According to GW (G0W0@PBE), Al2GaAs3 [No. 156] (under biaxial strain of +1.5% in the (0001) plane) has a calculated Eg (direct) of 1.534 eV.

According to vdW-DF-cx, PtCrS4 [No. 10] (under biaxial strain of +2% in the (100) plane) has a DOS within ~0.2 eV of EF of 0.428 states/eV per atom, an electron spin polarization in an energy window around EF of 34.39 % and a largest on-site spin moment of 2.774 μB.

At the RPBE level, a two-dimensional crystal of WNbS2Se2 (biaxial in-plane strain ε = +1.5%) (remark: doubtful) shows a work function of 5.69 eV.

According to DFT-LDA, K4SbTaO6 [No. 143] (under uniaxial strain of -4.5% in the [0001] direction, other dimensions fixed) has a calculated bandgap of 3.02 eV.

According to PET-OMat-S (machine-learned potential), Mg3Cd2Zn3Se8 [Cmm2] has a ΔEf of -0.88 eV/atom.

According to r²SCAN, L10 CuAu [No. 123] (+1% (001) biaxial strain, out-of-plane dimension fixed) has a DOS within ~0.2 eV of EF of 0.287 states/eV per atom and an avg. in-plane stress (+ = tension) of 3.163 GPa.

At the r²SCAN level, Ta3WN2 [No. 44] shows a ΔEf of -0.78 eV/atom.

At the r2SCAN+D3(BJ) level, Mo2WNbS8 [No. 25] (under biaxial strain of -1% in the (010) plane) shows a lattice parameter a of 3.179 Å, a b-axis length of 12.24 Å, a c of 5.514 Å, a volumetric mass density of 5.612 g/cm3, a mean nearest-neighbour distance of 2.403 Å and a shortest center-to-vertex distance in the S coordination polyhedron of 2.394 Å.

According to GGA-PBE, Al2SbBi [No. 115] has a cell volume per atom of 31.8 Å³/atom.

According to WC, ferroselite (FeSe2) (+2% (010) biaxial strain, out-of-plane dimension fixed) has a calculated Eg (direct) of 0.636 eV.

At the PBE+D3 level, GaN shows a calculated bandgap of 1.81 eV. Experimentally, it has a band gap of 3.5 eV (wurtzite).

According to PBE+U, ordered Ba0.75Ca0.25VO3 [No. 47] has a cell volume per atom of 12.4 Å³/atom.

At the GGA-PBE level, CaMnAsBi [No. 139] (+4.5% (001) biaxial strain, out-of-plane dimension fixed) shows a largest on-site spin moment of 3.682 μB, an E_strained − E_unstrained of 35.68 meV atom⁻¹ and an avg. in-plane stress (+ = tension) of 4.739 GPa.

According to GGA-PBEsol, Sr2VSnS6 [P-3m1] (at 4.5 GPa) has a cell volume per atom of 20.2 Å³/atom.

At the r2SCAN+rVV10 level, ordered Rb2Zn0.5Hg0.5Cl4 [No. 6] shows a calculated bandgap of 3.49 eV.

According to PET-OMat-S (machine-learned potential), ordered Hf0.25Zr0.75O2 [No. 115] (under biaxial strain of +0.5% in the (001) plane) has a cell volume per atom of 11.6 Å³/atom.

According to LAK, GePbCSn [P3m1] (remark: doubtful: it includes the strain energy of another functional's geometry) has a ΔEf of 0.77 eV/atom.

According to GGA-PBEsol, NiFeB2 [No. 31] (under biaxial strain of +1% in the (001) plane) has a distance from Ni to its farthest first-shell neighbor of 2.195 Å and a (001) out-of-plane strain of -0.786 %.

At the GGA-PBEsol level, WMoP2Br2 [P-6m2] shows a DOS within ~0.2 eV of EF of 0.967 states/eV per atom.

At the HSE06@PBE level, SnSi5C6 [No. 156] (+1.5% axial strain in the [11-20] direction) shows a calculated Eg (direct) of 3.445 eV.

According to PBE+U, MnTiPb2O6 [No. 123] has a net spin moment of 0.31 μB/atom.

According to GGA-PBEsol, HgLiAs3O6 [No. 146] has an incompressibility of 23 GPa.

At the PBE+D3(BJ) level, MoSnS2Se2 [No. 156] (under biaxial strain of -1.6% in the (0001) plane) (remark: doubtful: the k-mesh, or the interpolation on it, may be too coarse) shows a cell volume per atom of 20.6 Å³/atom.

At the GGA-PBE level, VCrO3 [No. 161] shows a net spin moment of 0.00 μB/atom.